HSE03 run on silver gold vanadium sulfide Ag2AuVS4 in I-42m, #121, neutral vanadium-on-gold antisite defect, 32-atom cell finished: net spin moment of the cell = 4 μB, largest spin moment on one atom = 1.896 μB
DFT (LDA) run on Co-Pt-Pd compound Co3PtPd in R3m, #160, (11-20)-oriented surface, 9.2 Å film finished: magnetic moment = 1.19 μB per atom
r²SCAN+rVV10 run on indium chromium sulfide InCrS3 in Cmc2_1, #36, two-dimensional crystal, 2 layers finished: ionization energy = 6.39 eV
HSEsol run on rubidium potassium zinc germanide RbKZnGe in Amm2, #38, lead dopant on a potassium site, 1 in 8 finished: largest spin moment on one atom = 0.096 μB
DFT (PBEsol) run on Y3Al2S6 in C2/m finished: formation energy = -1.54 eV per atom
r²SCAN+D4 run on Rb-K-Bi compound RbK2Bi in P-6m2, #187, (11-20)-oriented surface, 15.4 Å film finished: electron affinity = 2.52 eV
rVV10 run on Sn5S8Se2 in P-3m1, #164, bromine dopant on a sulfur site (site 3 of 4), 1 in 24 (remark: doubtful) finished: net spin moment of the cell = 0.209 μB, largest spin moment on one atom = 0.019 μB
hybrid DFT (HSE06) run on Ga2BN2P in Imm2, #44 finished: volume = 11.6 Å³ per atom
DFT (LDA) run on Au-Ag-In compound AuAg3In in R3m, #160, (11-20)-oriented surface, 7.4 Å film (remark: doubtful: it includes the strain energy of another functional's geometry) finished: surface energy = 1.17 J/m²
GW (G0W0@r²SCAN) run on orthorhombic AgCNS in Pnnm, Co substituting for Ag, 1 in 8 finished: calculated widest gap near the Fermi level = 1.645 eV, calculated gap between filled and empty levels = 1.645 eV; vs observed: AgCNS (C2/c): band gap = 3.4 eV (powder, nanostructure, diffuse reflectance)
HSE12s run on magnesium indium arsenide MgIn2As2 in P6_3/mmc, #194 finished: density of states within about 0.2 eV of the Fermi level = 0.046 states/eV per atom
PET-MAD-S 1.6 (machine-learned potential) run on scandium bismuth selenide Sc2BiSe in R-3m, #166, (10-10)-oriented surface, 4.6 Å film finished: surface energy = 0.78 J/m²